In the lab, BaZrO3 (Pm-3m) shows an optical gap of 4.76 eV (assuming an indirect gap, at an unstated temperature, from a Tauc plot of transmission, on a single crystal). At the vdW-DF2 level, N substituting for O in cubic BaZrO3 (Pm-3m) (8.33% N) shows a theoretical maximum bandgap in the neighbourhood of the Fermi energy of 2.378 eV and a theoretical energy of the lowest unoccupied state relative to the highest occupied state of 0.000 eV.
According to DFT (PBEsol), the La-Pt-Au compound La2PtAu (#38) has a volume per atom of 25.4 Å^3/atom.
At the DFT (PBE) level, the Ca-La-Cd compound CaLaCd2 (#225) shows a density of states within about 0.2 eV of the Fermi energy of 0.714 states/eV per atom and an average band velocity magnitude at EF of 4.543 10⁵ m/s.
According to DFT (PBE), cadmium mercury zinc sulfide (CdHgZn3S5) (#160) has a hole effective mass (harmonic mean over directions) of 0.432 m0.